crystal	symmetry	case	expt.	functional	remark	highest zone-center phonon frequency [cm⁻¹]
HfVN2	P-6m2	-	-	DFT (PBE)	without LO-TO splitting	642
Cu2InAlO4	P-3m1	-	-	MACE-MPA-0 (machine-learned potential)	without LO-TO splitting	711
TaTiN2	Imm2	-	-	PW91	without LO-TO splitting	592
Hf4Zr3Mn	Pmm2	-	-	MACE-MPA-0 (machine-learned potential)	without LO-TO splitting	159
TiGa	P4/mmm	in the unit cell of MnGa	-	PET-OMat-S (machine-learned potential)	without LO-TO splitting	349
MgAgInSn	F-43m	-	-	PET-OMAD-S (machine-learned potential)	without LO-TO splitting	161
wurtzite MgO	P63mc	+2.25% biaxial strain in the (0001) plane	unstrained MgO (rocksalt, Fm-3m): highest zone-centre phonon 396 cm⁻¹ (single crystal, 300 K, infrared spectroscopic ellipsometry)	DFT (PBEsol)	doubtful: it relaxed to a cell whose proportions differ from the given one's by over 8%; without LO-TO splitting	591
wurtzite CdO	-	(11-20) plane strained biaxially by +1%	unstrained CdO (rocksalt, Fm-3m): highest zone-centre phonon 262 cm⁻¹ (infrared measurements)	DFT (PBEsol)	without LO-TO splitting	438
SnWO5	Cm	-	-	DFT (PBEsol)	without LO-TO splitting	914
2H-CuGaO2	P63/mmc	-	CuGaO2 (rhombohedral delafossite, R-3m): highest zone-centre phonon 729 cm⁻¹ (Raman spectroscopy)	DFT (PBE)	without LO-TO splitting	717
L11 NiCu	R-3m	at 3 GPa	-	EAM (force field)	without LO-TO splitting	297
ZrNiGe2	Immm	-	-	PET-OMat-S (machine-learned potential)	without LO-TO splitting	291
cassiterite (SnO2)	-	uniaxially strained by +3% along [001], zero transverse strain	unstrained SnO2 (rutile, P42/mnm): highest zone-centre phonon 776 cm⁻¹ (B2g Raman)	DFT-LDA	without LO-TO splitting	719
BaMnPBi	I4/mmm	-	-	SevenNet-0 (machine-learned potential)	without LO-TO splitting	232
Sr2PbTiO6	I4/m	-	-	DFT (PBEsol)	without LO-TO splitting	732
In3GaSb2P2	Cmm2	at 4 GPa	-	DFT (PBEsol)	without LO-TO splitting	323
ordered Ga0.75Al0.25As	P3m1	-	-	GFN1-xTB (tight binding)	without LO-TO splitting	329
Hf3W3Ga2	R32	-	-	PET-OMat-S (machine-learned potential)	without LO-TO splitting	222
CsCl-type CoAl	-	-	-	DFT (PBE)	without LO-TO splitting	328
Ca2TiZrO6	P4/mcc	-	-	SevenNet-l3i5 (machine-learned potential)	without LO-TO splitting	871
In2GaPAs2	Cm	(001) plane strained biaxially by -2%	-	SevenNet-l3i5 (machine-learned potential)	without LO-TO splitting	340
Pb3HfTi2O9	Cmmm	-	-	MACE-MPA-0 (machine-learned potential)	without LO-TO splitting	797
SnCSiO6	P2	-	-	SevenNet-l3i5 (machine-learned potential)	without LO-TO splitting	1171
cubic BaZrO3	Pm-3m	(001) plane strained biaxially by +1.5%	unstrained BaZrO3 (cubic perovskite, Pm-3m): highest zone-centre phonon 516 cm⁻¹ (single crystal, infrared reflectivity with Kramers-Kronig analysis)	DFT (PBE)	without LO-TO splitting	477